crystal	symmetry	case	theory	calculated energy gap [eV]	experimental value
GeSi7C2	R3m, rhombohedral	-3% equibiaxial strain in (0001), other strain components zero	r2SCAN meta-GGA	0.00	-
CsLiTe	Pnma, orthorhombic	-	HISS	3.33	-
LaRuCoB2	I-4m2, tetragonal	-	vdW-DF	0.00	-
Rb2ScInBr6	R-3, rhombohedral	-	HSE06 hybrid DFT	3.36	-
Cu2CoBr4	I-42m, tetragonal	-	r²SCANh	2.09	-
SrPdAlSi2	I-4m2, tetragonal	-	HSE06 hybrid DFT	0.00	-
LaFe2Ge2	I4/mmm, tetragonal	ε = +1.6% along [100], all other strain components zero	r2SCAN meta-GGA	0.00	unstrained LaFe2Ge2 (I4/mmm): band gap 0 eV (a metal, no gap)
Ti3GaN	P4/mbm, tetragonal	-	r2SCAN meta-GGA	0.00	-
alpha-Ti	-	+2.4% equibiaxial strain in (10-10)	HISS	0.00	unstrained Ti (P63/mmc): band gap 0 eV (a metal, no gap)
Al2TeSe4	I4/m, tetragonal	ε = -3% along [110], all other strain components zero	GW (G₀W₀@HSE06)	2.71	-
BaPd2Si	R-3m, rhombohedral	-	HSEsol	0.00	-
CsKRb2Mg4Bi4	I4mm, tetragonal	-	RS-DDH	0.99	-